Q: What does DFT-r2SCAN give for La3Ni13B2 (P6/mmm)?
A: The average volume per atom is 13.3 Å³ per atom.

Q: What does r2SCAN+U give for silver ditungstate (Ag₂W₂O₇) (Fd3̄m)?
A: The average volume per atom is 12.5 Å³ per atom.
As measured, Ag2W2O7 (P-1) has a volume of 13.88 Å³/atom (diffraction).

Q: What does DFT-r2SCAN give for KZr4O3 (R-3m)?
A: The average volume per atom is 16.3 Å³ per atom.

Task: estimate the DFT-r2SCAN result for HfZr₂O₆ (Pbca).
Answer: average volume per atom 11.7 Å³ per atom

Q: What does r2SCAN+rVV10 give for lead(II) sulfide (PbS) (C2/m)?
A: The average volume per atom is 30.5 Å³ per atom.
As measured, PbS (Fm-3m) has a volume of 26.06 Å³/atom (250 K, diffraction).

Q: What does DFT-r2SCAN give for TaSiAs (P4/nmm)?
A: The average volume per atom is 15.6 Å³ per atom.
Experiment gives TaSiAs (P4/nmm) a volume of 16.03 Å³/atom (diffraction).

Task: estimate the r2SCAN+rVV10 result for Cs₂Ni₃Ge₅ (R3̄m).
Answer: average volume per atom 22.6 Å³ per atom

Q: What does r2SCAN+D3 give for ZrCl3 (P63/mcm)?
A: The average volume per atom is 26.5 Å³ per atom.
Experiment gives ZrCl3 (C2/m) a volume of 40.84 Å³/atom (diffraction).

Q: What does DFT-r2SCAN give for NbN (P4/nmm)?
A: The average volume per atom is 10.7 Å³ per atom.
In experiments on NbN (Fm-3m), the volume is 10.57 Å³/atom (diffraction).

Q: What does r2SCAN+rVV10 give for In3Se4S (Cm)?
A: The average volume per atom is 27.0 Å³ per atom.

Q: What does r2SCAN+rVV10 give for AuAl3As2Te2 (P-4m2)?
A: The average volume per atom is 26.1 Å³ per atom.

Q: What does r2SCAN+rVV10 give for LaYN₂ (P4/nmm)?
A: The average volume per atom is 16.6 Å³ per atom.